Computed values

rhombohedral AlInTe2 in R-3m
functional: PET-MAD-S 1.6 (machine-learned potential)
cell volume per atom: 28.6 Å³ per atom

ZrHfS4, two-dimensional (2D) nanosheet, in-plane strain: -1.5%, biaxial
functional: PET-OMAD-S (machine-learned potential)
strain energy: 4.823 meV per atom
avg. in-plane σ2D (tension > 0): -1.405 N/m

tetragonal PbGeO2 in P4/nmm
functional: LDA
remark: doubtful: it includes the strain energy of another functional's geometry
ΔHf: -1.25 eV per atom

Sr4Cr2InO9 in Fmm2
functional: PBE+U
a-axis lattice constant: 5.417 angstrom
lattice constant b: 29.98 angstrom
lattice constant c: 5.476 angstrom

rhombohedral Ga4InN4Sb in R3m
functional: MACE-MPA-0 (machine-learned potential)
lowest optical phonon frequency at Γ (imaginary shown as negative): 27.71 cm-1

tetragonal AlCoRuTa in P4mm, biaxially strained by +1.5% in the (001) plane
functional: PET-OMAD-S (machine-learned potential)
strain energy: 7.898 meV per atom
mean in-plane normal stress in the tension-positive convention: 6.113 GPa

K2CaH2I2 in P4/mmm
functional: PBE+D3(BJ)
cell volume per atom: 31.8 Å³ per atom

trigonal Mg2ZnN2 in P-3m1
functional: HSE06
computed bandgap energy: 1.67 eV

monoclinic SnSSe in Cm
functional: PBEsol
cell volume per atom: 24.8 Å³ per atom

ZrPtS2Se2, sheet, +3% uniaxial strain in its plane, at right angles to a shortest lattice vector
functional: PBE
strain energy: 5.343 meV per atom
uniaxial stress (tension positive): 1.532 N/m

trigonal TaZr2 in P3m1
functional: r²SCAN+rVV10
cell volume per atom: 21.1 Å³ per atom

In2Ti3VO9 in C2/m
functional: PBE+U
cell volume per atom: 14.3 Å³ per atom

tetragonal Ru2CeSi2 in I4/mmm
functional: LDA
cell volume per atom: 16.3 Å³ per atom
measured: volume 17.15 Å³/atom (diffraction)

cubic perovskite AlLaO3
functional: PBEsol
Voigt–Reuss–Hill shear modulus: 140.3 GPa
VRH Young's modulus: 343.8 GPa
elastic modulus C11: 363.3 GPa
elastic modulus C12: 131.6 GPa
elastic modulus C44: 159.4 GPa

monoclinic Hg3S2Se in Cc
functional: HSE06
remark: doubtful: it includes the strain energy of another functional's geometry
relative energy vs. Imm2 ordering: -0.194 meV per atom

tetragonal Al2AsSb in P-4m2
functional: PBE
lowest optical phonon frequency at Γ (imaginary shown as negative): 80.44 cm-1

trigonal Ga3InSe2S2 in P3m1
functional: PET-OMat-S+D3(BJ) (machine-learned potential)
Voigt–Reuss–Hill shear modulus: 19.57 GPa
VRH Young's modulus: 48.97 GPa
elastic modulus C11: 90.78 GPa
elastic modulus C12: 25.80 GPa
elastic modulus C13: 10.34 GPa
elastic modulus C33: 43.95 GPa

monoclinic Hg5SeTe4 in Cm, biaxially strained by +0.5% in the (001) plane
functional: PBEsol
distance from Hg to its farthest first-shell neighbor: 2.833 angstrom
(001) out-of-plane strain: -0.630 %

monoclinic Al2GaInO6 in Cm, biaxially strained by -0.5% in the (001) plane
functional: PBE
computed bandgap energy: 1.98 eV

orthorhombic SiGe in Ama2, uniaxial strain ∥ [100]: -1.6%
functional: r2SCAN
cell volume per atom: 21.1 Å³ per atom

rhombohedral Ba2C in R-3m
functional: LDA
remark: doubtful
D(E) averaged from about 0.2 eV below to about 0.2 eV above EF: 1.003 states/eV per atom

cubic Sn2CaLi in F-43m
functional: PBEsol
D(E) averaged from about 0.2 eV below to about 0.2 eV above EF: 0.461 states/eV per atom
⟨vF⟩: 5.628 10⁵ m/s

monoclinic CoLiSi2O6 in Cc
functional: PBE+U
largest atomic spin magnetic moment: 3.070 μB

gamma-Ge3N4 in Fd-3m, uniaxial strain ∥ [110]: +1%
functional: PET-OMAD-S (machine-learned potential)
strain energy: 1.199 meV per atom
uniaxial tensile stress (negative in compression): 3.913 GPa